Computed values

aluminum orthoborate in No. 15
functional: r2SCAN
calculated band gap: 7.5 eV

HgTa2S4 in No. 155
functional: HSE06
calculated band gap: 0.0 eV

GaBF4 in No. 62
functional: DD-r2SCANH with spin-orbit coupling
calculated band gap: 8.3 eV

Pd2CuHg2 in No. 65
functional: r2SCAN
calculated band gap: 0.0 eV

Ta3WSiB4 in No. 59
functional: r2SCAN
calculated band gap: 0.0 eV

CePmN2 in No. 166
functional: r2SCAN
remark: 4f levels left out
calculated band gap: 0.0 eV

CdSn23O36 in No. 1
functional: HSE06
calculated band gap: 2.8 eV

NbO(AsO4) in No. 85
functional: HSE06
calculated band gap: 4.8 eV

NaYP2S6 in No. 2
functional: HSE06
calculated band gap: 3.6 eV

HgSiSe3 in Pnma
functional: HSE06
calculated band gap: 2.1 eV

Mg3VS4 in No. 166
functional: HSE06
calculated band gap: 3.1 eV

Ga3AlO6 in No. 2
functional: evGW0
calculated band gap: 5.8 eV
measured: Al0.5Ga1.5O3 (alloy, monoclinic beta, C2/m): band gap 5.15 eV (film, XPS energy loss onset)